DFT results

tetragonal pentaerythritol (C5H12O4)
functional: PBEsol+D3(BJ)
computed minimum vertical band gap: 5.135 eV

LaZrNO2 (I212121)
functional: GGA-PBEsol
computed minimum vertical band gap: 2.406 eV
experimental value: LaZrNO2 (Pnma): band gap = 2.8 eV

CsGeO6Cl (P312), ε = +1.6% along [11-20], all other strain components zero
functional: GGA-PBEsol
computed minimum vertical band gap: 1.865 eV

Li2CdSTe (P3m1), ε_biax = +1.5% in the (0001) plane
functional: HSE
computed minimum vertical band gap: 2.446 eV
directionally averaged hole effective mass (harmonic mean): 0.385 m_e
E_strain: 1.928 meV per atom
average in-plane stress (tensile positive): 1.026 GPa

La2ScInO6 (C2/m)
functional: PBEsol0
computed minimum vertical band gap: 6.543 eV

C22H17N (C2)
functional: MS-B86bl
computed minimum vertical band gap: 3.070 eV

C10H6N4O4 (Fmmm)
functional: LDA
computed minimum vertical band gap: 1.705 eV

monoclinic aluminum niobate, uniaxial strain ∥ [010]: +1.6%
functional: PBE0@PBE
computed minimum vertical band gap: 6.442 eV

Mg2C3 (Pnnm)
functional: HSE
computed minimum vertical band gap: 3.547 eV
directionally averaged hole effective mass (harmonic mean): 1.173 m_e

Ge3Cl4Br2 (P-3m1), on the lattice of Sn3Cl4Br2
functional: GLLB-SC
computed minimum vertical band gap: 4.200 eV

ScRhH6 (R-3m), at the lattice parameters of YRhH6
functional: HSE
computed minimum vertical band gap: 1.551 eV

CdAt2 (I-42d)
functional: GGA-PBEsol
computed minimum vertical band gap: 1.344 eV

HfPtS4 (P1)
functional: HSE06+D3(BJ)
computed minimum vertical band gap: 1.790 eV

MgIn2HfO6 (R-3), uniaxial strain ∥ [1-100]: -0.5%
functional: HSE
computed minimum vertical band gap: 4.328 eV
directionally averaged hole effective mass (harmonic mean): 1.579 m_e
E_strain: 0.250 meV per atom
tension-positive uniaxial stress: -1.075 GPa

K4Pt2Te3Se (Cm), -0.8% biaxial strain in the (100) plane
functional: TASK
computed minimum vertical band gap: 1.878 eV

Ag4C4N4Te3S (Pm), (001) in-plane biaxial strain of +4.5%, no out-of-plane cell relaxation
functional: evGW0@r2SCAN
computed minimum vertical band gap: 3.086 eV
median optical transition energy E_med: 6.908 eV

InAl3P3Sb (Pmm2)
functional: GW (G0W0@PBE)
computed minimum vertical band gap: 1.560 eV

ZrSe3 (zirconium triselenide) (Cmcm), ε_biax = -3% in the (010) plane
functional: HSE06+D3(BJ)
remark: doubtful
computed minimum vertical band gap: 0.876 eV

Pb5HgSe6 (C2/m)
functional: HSE
computed minimum vertical band gap: 1.242 eV

Sr2Cu2ZnO2Se2 (I4/mmm)
functional: N12-SX
computed minimum vertical band gap: 2.047 eV
experimental value: band gap = 2.16 eV (powder, diffuse reflectance)

Cu2CdGeS4 (copper cadmium germanium sulfide) (Pmn21), pressure: 12 GPa
functional: GGA-PBEsol
computed minimum vertical band gap: 0.954 eV
experimental value: Cu2CdGeS4 (orthorhombic, Pmn21) at ambient pressure: band gap = 2.05 eV

K2RuO2F4 (C2/m)
functional: HSE
computed minimum vertical band gap: 3.262 eV

CS14 (R-3m)
functional: HSE06+D3
computed minimum vertical band gap: 3.776 eV
directionally averaged hole effective mass (harmonic mean): 2.893 m_e

Ba2GeSe4 (P21/m), ε_biax = +3% in the (100) plane
functional: r²SCAN
computed minimum vertical band gap: 1.984 eV